Computed values

With MACE-MPA-0 (machine-learned potential), we obtain for CuNd₂O₄ in I4/mmm (under uniaxial strain of -0.75% in the [001] direction) a volume of 13.9 Å³ per atom. In the lab, unstrained CuNd2O4 (I4/mmm) shows a volume of 13.53 Å³/atom (diffraction).
Calculations on Cd6SeTe5 in P-3m1 with PET-MAD-S 1.6 (machine-learned potential) yield a volume of 27.3 Å³ per atom.
With SCAN, we obtain for Ru₂TaTi in Fm3̄m a volume of 14.9 Å³ per atom.
Calculations on ordered CdS₀.₂₅Se₀.₇₅ in Pmmm with PBE yield a volume of 23.0 Å³ per atom.
With MACE-MPA-0 (machine-learned potential), we obtain for ordered Hf₀.₂₅Zr₀.₅Ti₀.₂₅O₂ in Amm2 (P = 4 GPa) a volume of 11.1 Å³ per atom.
With PET-OMat-S (machine-learned potential), we obtain for PtLa₂O₄ in I4/mmm a volume of 15.4 Å³ per atom.
With PBE, we obtain for ordered Sc₀.₅In₀.₂₅Al₀.₂₅N in R3̄m a volume of 11.2 Å³ per atom.
Calculations on L12 PtNi₃ in Pm3̄m with PBEsol yield a volume of 11.7 Å³ per atom.
With PBEsol, we obtain for Ni₃Co₂Tb in Cmmm (biaxially strained by +1% in the (100) plane) a volume of 13.1 Å³ per atom.
With SevenNet-0 (machine-learned potential), we obtain for C₃Si₅ in R3m a volume of 12.3 Å³ per atom.
Calculations on ordered HgSe₀.₅Te₀.₅ in R3m with r²SCAN+D3(BJ) yield a volume of 32.1 Å³ per atom.
With PBEsol, we obtain for TiMgO₃ in C2/m (biaxially strained by +1% in the (001) plane) a volume of 10.5 Å³ per atom. As measured, unstrained TiMgO3 (R-3) has a volume of 10.25 Å³/atom (diffraction).
Calculations on ordered In₀.₅GaAl₀.₅O₃ in R3 (biaxially strained by -1% in the (0001) plane) with WC yield a volume of 10.1 Å³ per atom.
With vdW-DF2, we obtain for TaCu in R-3m a volume of 16.5 Å³ per atom.
Calculations on IrSi in P2₁3 with LDA yield a volume of 13.1 Å³ per atom. When IrSi (Pnma) is measured, the volume is 13.99 Å³/atom (diffraction).
Calculations on PtSeTe in P3m1 (P = 1 GPa) with rVV10 yield a volume of 23.7 Å³ per atom.